DFT results

According to MACE-MPA-0 (machine-learned potential), wurtzite-stannite Cu2HgGeS4 (+2.25% biaxial strain in the (010) plane) has a mean atomic volume of 21.0 Å³/atom. Experimentally, unstrained Cu2HgGeS4 (I-42m) has a volume of 19.84 Å³/atom (diffraction).

At the PET-MAD-S 1.6 (machine-learned potential) level, Sc4Te3Se in Pm-3m, no. 221 (Imma order with 50% unlike pairs) shows a mean atomic volume of 24.3 Å³/atom.

At the GGA-PBEsol level, Zr4PtCu in I422, no. 97 (+1% biaxial strain in the (100) plane) shows a mean atomic volume of 19.2 Å³/atom.

At the r²SCAN level, FeCoRuGe in P3m1, no. 156 (P3m1 order with 67% unlike pairs) shows a mean atomic volume of 12.5 Å³/atom.

According to PET-MAD-S 1.6 (machine-learned potential), RaSrBiSbO6 in F-43m has a mean atomic volume of 15.9 Å³/atom.

At the HSE level, Ti3Te in Pm-3n, no. 223 (+1% uniaxial strain along [001]) shows a mean atomic volume of 17.2 Å³/atom.

At the GGA-PBEsol level, Mn3Sn in P6_3/mmc, no. 194 (at 2 GPa) shows a mean atomic volume of 13.1 Å³/atom.

According to PET-OMAD-S (machine-learned potential), Cd2HgC3N6 in C2/m, no. 12 has a mean atomic volume of 13.3 Å³/atom.